formula & space group & case & theory & remark & result & experiment \\
\hline
orthorhombic Ge₄MoSi₄Ti₂W & C222 & - & DFT (PBEsol) & - & DOS near E$_{F}$ (about ±0.4 eV) 0.408 states/eV per atom & - \\
ZnSiN2 & R3m & at 10 GPa & HSE06+D3(BJ) & - & calculated band-gap energy 2.2 eV & - \\
monoclinic Na$_{3}$KC$_{4}$N$_{4}$ & Pm, #6 & - & DFT (PBEsol) & doubtful & hole conductivity effective mass (directional harmonic mean) 8.954 mₑ & - \\
trigonal Al$_{6}$P$_{3}$AsSb$_{2}$ & P3m1, #156 & on the lattice of Ga6P3AsSb2 & DFT (r2SCAN) & - & avg. NN distance r$_{NN}$ 2.426 Å; average distance from the Al site to its 4 nearest neighbors 2.481 Å & - \\
FeNi4 & Immm & +3% biaxial strain in the (100) plane & WC & - & net magnetic moment μ 1.1 μB per atom & unstrained Fe0.2Ni0.8 (alloy, Fm-3m): saturation moment per atom = 1.06 μB (magnetization below 5 K) \\
Mg3Y6AlIn2 & Immm & - & PET-OMat-S (machine-learned potential) & - & polycrystalline shear modulus in the Voigt-Reuss-Hill approximation 29.50 GPa; Young's modulus E in the Hill approximation 74.34 GPa; highest Γ-point phonon frequency of the simulation cell 232.2 cm-1; ΔE$_{mix}$ vs. Fm-3m MgY$_{2}$Al and Fm-3m MgY$_{2}$In -0.587 meV per atom; ν$_{H}$ 0.260; polycrystalline P-wave velocity 4.454 km/s & - \\
Cs2AuI & P4/mmm & - & DFT (PBEsol) & - & hole conductivity effective mass (directional harmonic mean) 0.439 mₑ; polycrystalline shear modulus in the Voigt-Reuss-Hill approximation 8.24 GPa; Young's modulus E in the Hill approximation 20.50 GPa; elastic stiffness constant C$_{11}$ 24.43 GPa; elastic stiffness constant C$_{12}$ 7.93 GPa & - \\
monoclinic H$_{4}$NiO$_{2}$Br$_{2}$ & C2/m, #12 & - & DFT (PBEsol) & - & mass density 3.310 g/cm^3; avg. NN distance r$_{NN}$ 1.389 Å; unit-cell parameter a 8.939 Å; cell parameter along the b axis 8.508 Å; c-axis length 3.663 Å; β angle of the conventional unit cell 113.6 ° & - \\
rhombohedral Cd$_{2}$RbBO$_{3}$BrCl & R3, #146 & - & GAM & - & average high-frequency dielectric constant 2.552; directionally averaged long-wavelength refractive index 1.597; refractive index difference n$_{e}$ − n$_{o}$ 0.014 & - \\
tetragonal ZrCu$_{6}$Al intermetallic & P4/mmm, #123 & on the lattice of ZrNi6Al & DFT-LDA & - & DOS near E$_{F}$ (about ±0.2 eV) 0.552 states/eV per atom & - \\
cubic silver bismuth selenide (Ag$_{3}$BiSe$_{4}$) & P-43m, #215 & - & SevenNet-l3i5 (machine-learned potential) & - & formation energy -0.1 eV per atom & - \\
Heusler SnCo$_{2}$Fe & Fm-3m, #225 & - & DFT (PBEsol) & - & average volume per atom 13 Å3/atom & - \\